DFT results

We ran HISS+SOC on FrK$_{3}$I$_{4}$ (Cmmm) and found that its calculated smallest direct gap is 4.687 eV, its hole mass (harmonic mean over directions) is 1.047 m_e, its shear modulus (Hill average) is 5.39 GPa, its Young's modulus (Hill average) is 13.84 GPa, its Poisson's ratio (Hill average) is 0.284 and its longitudinal speed of sound in a polycrystal is 2.238 km/s.

We ran hybrid DFT (HSE06) on Ti3VCN (Imm2) and found that its volume is 12.2 Å³ per atom.

We ran optB88-vdW on cinnabar-type HgTe and found that its volume is 33.1 Å³ per atom. When HgTe (F-43m) is measured, the volume is 33.85 Å³/atom (diffraction).

When Cu$_{2}$AlBSe$_{4}$ (I$\bar{4}$) is calculated with r²SCAN+SOC, the volume is 19.2 Å³ per atom.

We ran hybrid DFT (HSE06) on NiIr$_{2}$ (P$\bar{3}$m1) and found that its volume is 13.4 Å³ per atom.

When PtIr (Pmmn) is calculated with hybrid DFT (HSE06), the volume is 14.5 Å³ per atom.

We ran hybrid DFT (HSE06) on RhPt$_{2}$Al$_{2}$ (P$\bar{3}$m1) and found that its volume is 14.9 Å³ per atom.

We ran DFT (PBEsol) on CaPb3F8 (Pm-3m) and found that its volume is 16.1 Å³ per atom.